DFT results

When Cd1 Mg1 S1 Se2 Zn1 (P1) (P1 configuration, 50% heteroatomic pairs) is calculated with HSE06 hybrid DFT, the average volume per atom is 25 Å3/atom.

We ran optPBE-vdW on Al7 Ta6 (R-3m) ([11-20] axis strained uniaxially by -3%) and found that its average volume per atom is 16 Å3/atom.

When Al1 Ga1 S2 Se1 (Cm) is calculated with r2SCAN meta-GGA, the average volume per atom is 23 Å3/atom.

We ran rev-vdW-DF2 on Se2 Te4 W3 (P3m1) ([1-100] axis strained uniaxially by -1.6%) and found that its average volume per atom is 24 Å3/atom.

When Co1 Fe1 (Cmme) is calculated with GGA-PBEsol, the average volume per atom is 11 Å3/atom. Measurements on Co1 Fe1 (Pm-3m) find a volume of 11.66 Å³/atom (diffraction).

We ran PET-OMat-S (machine-learned potential) on Ta2Mo5 (R-3m) and found that its average volume per atom is 16 Å3/atom.

We ran GGA-PBEsol on N1 O3 Sr2 Ta1 (Immm) (at a pressure of 2 GPa) and found that its average volume per atom is 14 Å3/atom.

We ran GGA-PBEsol on Au1 Fe1 Ti4 (P4/mmm) and found that its average volume per atom is 15 Å3/atom.